stishovite (SiO2) [P42/mnm], neutral O vacancy, 24-atom cell / HSEsol / calculated largest spacing between adjacent energy levels near the Fermi level: 4.655 eV / calculated E_gap (HOMO-LUMO): 4.655 eV [measured: undoped SiO2 (P42/mnm): optical gap 8.75 eV (single crystal, 290 K, optical absorption threshold)]
Sr₂HgBi₂ [Ibam] / MACE-MPA-0 (machine-learned potential) / Voigt–Reuss–Hill shear modulus: 8.89 GPa / Young's modulus (Voigt–Reuss–Hill average): 24.38 GPa / maximum phonon frequency at Γ (simulation cell): 124.3 1/cm / ν_H: 0.370 / speed of sound (longitudinal, polycrystalline): 2.455 km s⁻¹ / polycrystalline transverse sound velocity: 1.113 km s⁻¹
α-WO₃ [P4/ncc], N atom occupying an O lattice site (NO) (next to 1 W), 8.33% N / r2SCAN meta-GGA / total spin moment m_s of the cell: 1 μ_B
ZnSnAsSb [R3m], neutral Sb vacancy, 28-atom cell, from the pure elements / r2SCAN meta-GGA / formation energy: 1.47 eV
(100) Pd₂Ni₃ surface [C2/m], 3.7 Å film / r2SCAN meta-GGA / calculated energy gap: 0.00 eV
zinc-blende GaAs [F-43m], neutral Li interstitial, 32-atom cell, Ga-rich / DFT-LDA (remark: doubtful: it includes the strain energy of another functional's geometry) / formation energy: 0.05 eV
CoNi₃Si₈ [Pmmm] / DFT-LDA / mean density of states in a window of roughly ±0.4 eV centred on E_F: 0.196 states/eV per atom
(001) rock-salt SiC surface [Fm3̄m], 16.2 Å film / DFT-LDA / surface formation energy: 1.70 J/m2 [measured: SiC (phase not stated): mean surface energy 2.8 J/m² (ceramic)]
NaLi₃S₂ [Fd3̄m], neutral F interstitial (Fᵢ), 24-atom cell / GGA-PBEsol / total spin moment m_s of the cell: 0.999 μ_B / largest atomic spin magnetic moment: 0.093 μ_B
Ga₂TeSe [R3m], Cl atom occupying a Se lattice site (ClSe), under -1.2% of biaxial strain in the (0001) plane (on the ordered crystal's own axes), 1 in 7 / PET-OMat-S+D3(BJ) (machine-learned potential) / energy of substitution: -0.09 eV
Mn2PtNi [Pmmm] / DFT-LDA (remark: doubtful) / mean atomic volume: 11.4 A^3/atom
(112̄0) HfMoN₂ surface [P6̄m2], 7.4 Å film / GGA-PBEsol / surface formation energy: 1.77 J/m2